We ran r2SCAN meta-GGA on La2O2Te (I4/mmm) and found that its calculated Eg^dir is 2.58 eV.
When CuCo3 (R-3m) is calculated with r2SCAN meta-GGA, the V/N is 11.0 Å³ per atom.
When Co2CaSi2 (Pnma) is calculated with r2SCAN meta-GGA, the V/N is 15.7 Å³ per atom.
When Ir5Nb3 (Fmm2) is calculated with r2SCAN meta-GGA, the B0 is 296 GPa.
When Co3Sr4TeO12 (R-3) is calculated with r²SCAN+U, the V/N is 11.8 Å³ per atom.
When Cs5B2C4 (C2221) is calculated with r²SCAN+rVV10, the mass density is 2.41 g/cm^3, the decomposition energy (negative if stable) is 137 meV/atom, the cohesive energy is 4.27 eV/atom and the electronic DOS g(EF) is 0.50 per eV per atom.
When PaSr2N3 (Fddd) is calculated with r²SCAN+rVV10, the net magnetization is 0.00 μ_B/atom.
When the (101) surface of Zr2O3 (P-4m2) is calculated with DFT (PBEsol), the E_surf is 1.66 J/m2.
When ZrHfBa2O6 (Fm-3m) is calculated with r2SCAN meta-GGA, the shear modulus is 105 GPa and the Young modulus is 260 GPa.
When SrTe2O7 (Imma) is calculated with a search for other structures (r²SCAN, from learned potentials' guesses), the energy above this phase of the most stable alternative polymorph from a structure search is 18 meV/atom.
We ran r²SCAN+rVV10 on Ti9Ba2Sb9 (Cm) and found that its V/N is 23.4 Å³ per atom.
We ran r²SCAN+rVV10 on Zn2AsBr (I-42d) and found that its B0 is 45 GPa.
When Ba4Ti2O7(O2) (P4/nmm) is calculated with r²SCAN+rVV10, the mass density is 5.91 g/cm^3, the decomposition energy (negative if stable) is 18 meV/atom and the cohesive energy is 6.10 eV/atom.
We ran r²SCAN+rVV10 on Ga2Te3 (P6_1) and found that its net magnetization is 0.00 μ_B/atom.
We ran r²SCAN+U on Hf7Cu6Sr9O20S6 (P2/m) and found that its calculated energy band gap is 1.05 eV.
We ran HSE06 hybrid DFT on Al7Ga8FeMg8O32 (C2) and found that its calculated energy band gap is 3.93 eV.
When a (110) slab of Cu28SiO4 (P-43m) is calculated with r2SCAN meta-GGA, the WF is 4.46 eV.
When a (10-10) slab of RhCuO2 (P6_3/mmc) is calculated with r²SCAN+U, the E_surf is 1.25 J/m2.
We ran HSE06 hybrid DFT on RuBi23O37 (P1) and found that its calculated energy band gap is 2.18 eV.
In the lab, Cu2O (Pn-3m) shows a shear modulus of 10.35 GPa (Cu2O type, Hill average from single-crystal elastic constants, ultrasonic pulse) and a Young's modulus of 30.12 GPa. We ran r²SCAN+U+rVV10 on cuprite Cu2O and found that its shear modulus is 4 GPa and its Young modulus is 11 GPa.
When Cd7B2F8S6 (P-4) is calculated with r²SCAN+rVV10, the calculated energy band gap is 1.80 eV.
When MoBi16Sb15Te47I (Cm) is calculated with r²SCAN+rVV10, the calculated energy band gap is 0.00 eV.
When CuAl3PN5 (P21) is calculated with DD-RSH-CAM with spin-orbit coupling, the calculated energy band gap is 4.85 eV.
We ran r2SCAN meta-GGA on NbCoAl (Cmcm) and found that its mass density is 6.99 g/cm^3, its decomposition energy (negative if stable) is 77 meV/atom, its cohesive energy is 5.29 eV/atom and its electronic DOS g(EF) is 0.71 per eV per atom.